Calculated properties

We ran r2SCAN+U on tetragonal O₅SiTi₂ [I4₁/amd, tetragonal] and found that its largest atom-resolved magnetic moment is 0.63 μ_B, its magnetisation μ0M is 0.00 T and its magnetic energy difference ΔE = E_other − EFM (lowest-energy other order) is -203 meV per magnetic atom.

When cubic Hf3N4 [I-43d] is calculated with GGA-PBE, the E_f is -1.51 eV atom⁻¹.

We ran r2SCAN+rVV10 on Gd8C8Br3 [Pmm2] and found that its crystal density is 7.05 g/cm³, its energy relative to the most stable decomposition products is 40 meV per atom, its cohesion energy is 6.09 eV atom⁻¹ and its Fermi-level density of states is 0.32 per eV per atom.

We ran a learned potential, harmonic, on a structure that the potential relaxed and DFT didn't on cubic Ge₂O₃Rb₂ [I2₁3, cubic] and found that its lowest zone-center optical phonon frequency (MLIP, imaginary shown as negative) is 78 cm⁻¹, its highest zone-centre mode wavenumber from an ML force field neglecting LO/TO splitting is 727 cm⁻¹, its phonon ω_min over cell-doubling q (ML potential, < 0 if imaginary) is 44 cm⁻¹, its most negative phonon frequency (MLIP, 0 if no imaginary modes) is 0 cm⁻¹, its maximum phonon frequency (machine-learning potential) is 773 cm⁻¹ and its ⟨ωph⟩ (ML potential) is 237 cm⁻¹.

We ran r2SCAN+D4 on monoclinic Br₂FSb [Cm, monoclinic] and found that its volume per atom is 29.3 Å3/atom.

When hexagonal BSeTiY [P6₃mc, hexagonal] is calculated with GGA-PBE, the G is 64 GPa and the modulus of elasticity in tension is 158 GPa.

We ran r²SCAN on orthorhombic IrSiV [Pnma, orthorhombic] and found that its volume per atom is 14.0 Å3/atom.

We ran HSE on 2H-WSe2 [P63/mmc] and found that its calculated smallest direct gap is 1.93 eV. In experiments on it, the smallest direct gap is 1.73 eV (2H).

When monoclinic As₃SbSe₆ [Pm, monoclinic] is calculated with HSE, the calculated smallest direct gap is 0.58 eV.

When CaFe4B4 [P42/n] is calculated with r²SCAN, the E_f is -0.26 eV atom⁻¹.

When tetragonal MgMnPt₂ [I4/mmm, tetragonal] is calculated with r²SCAN, the largest atom-resolved magnetic moment is 4.10 μ_B, the magnetisation μ0M is 0.00 T, the absolute spin polarisation at the Fermi level is 0.0 % and the magnetic energy difference ΔE = E_other − EFM (lowest-energy other order) is -64 meV per magnetic atom.

We ran HSE on orthorhombic KO₄SrTa [Cmcm, orthorhombic] and found that its calculated E_gap is 4.29 eV.

When rhombohedral KLaO₆Tc₂ [R32, rhombohedral] is calculated with r²SCAN, the E_f is -2.29 eV atom⁻¹.

We ran GGA-PBE on rhombohedral Rb₃Se₄Ta [R3c, rhombohedral] and found that its volume per atom is 37.6 Å3/atom.

When CaSi2CN2 [P21] is calculated with r²SCAN, the crystal density is 3.28 g/cm³ and the cohesion energy is 5.79 eV atom⁻¹.

We ran r2SCAN+U on rhombohedral Cr₅Cs₁₂F₇O₁₆ [R3, rhombohedral] and found that its crystal density is 4.01 g/cm³ and its energy relative to the most stable decomposition products is 51 meV per atom.

We ran r²SCAN on AgSbTe2 [R-3m] and found that its E_f is -0.10 eV atom⁻¹. Measurements on AgSbTe2 (Fm-3m) find a formation enthalpy of -44.5 kJ/mol (298 K, EMF).

We ran r²SCAN on orthorhombic B₇Co₅Ni₃ [Imm2, orthorhombic] and found that its G is 134.9 GPa and its modulus of elasticity in tension is 348 GPa.

When tetragonal KMgN [P4/nmm, tetragonal] is calculated with r2SCAN+rVV10, the volume per atom is 15.8 Å3/atom.

When rhombohedral BPS₆Sc₂ [R3, rhombohedral] is calculated with evGW0 from PBE, the minimum vertical QP gap in eigenvalue-only self-consistent GW with fixed W (evGW0) is 3.21 eV.

We ran GGA-PBE on tetragonal BLiMgRh₂ [P4/mbm, tetragonal] and found that its E_f is -0.43 eV atom⁻¹.

When rhombohedral Ag₂BaCdSb₂ [R3̄m, rhombohedral] is calculated with r2SCAN+rVV10, the net magnetization is 0.00 μB/atom.

When cubic Cs₂F₆InLa [Fm3̄m, cubic] is calculated with GGA-PBE, the net magnetization is 0.00 μB/atom.

When herzenbergite (tin(II) sulfide) is calculated with HSE, the calculated E_gap is 0.61 eV. As measured, it has a band gap of 1.16 eV (orthorhombic (GeS-type, Pnma), single crystal, 20 K, x-polarised optical absorption).

When quartz-type BPO4 [P3121] is calculated with r²SCAN, the calculated E_gap is 8.08 eV.

When LuHCl2 [P63/mmc] is calculated with rev-vdW-DF2, the crystal density is 5.55 g/cm³ and the energy relative to the most stable decomposition products is -48 meV per atom.

We ran r²SCAN on rhombohedral HgKLuTe₃ [R3̄m, rhombohedral] and found that its volume per atom is 35.1 Å3/atom.

When tetragonal BiCaLi [P4/nmm, tetragonal] is calculated with r²SCAN, the E_f is -0.95 eV atom⁻¹.

When orthorhombic BeMnNi₆Te [Amm2, orthorhombic] is calculated with r2SCAN+rVV10 (remark: the magnetic order is undecided), the largest atom-resolved magnetic moment is 3.59 μ_B, the magnetisation μ0M is 0.65 T, the absolute spin polarisation at the Fermi level is 48 % and the magnetic energy difference ΔE = E_other − EFM (lowest-energy other order) is 0.0 meV per magnetic atom.

When cubic AsRhTe [P2₁3, cubic] is calculated with r2SCAN+rVV10, the crystal density is 8.59 g/cm³, the energy relative to the most stable decomposition products is -44 meV per atom and the cohesion energy is 4.37 eV atom⁻¹. Measurements on AsRhTe (pyrite type, Pa-3) find a density of 8.66 g/cm³ (298 K, X-ray density).

When tetragonal GePbSe₄Tl₂ [I4̄2m, tetragonal] is calculated with r²SCAN, the volume per atom is 29.4 Å3/atom.

We ran r2SCAN0 on Si2O3(SO4) [C2] and found that its calculated E_gap is 9.08 eV.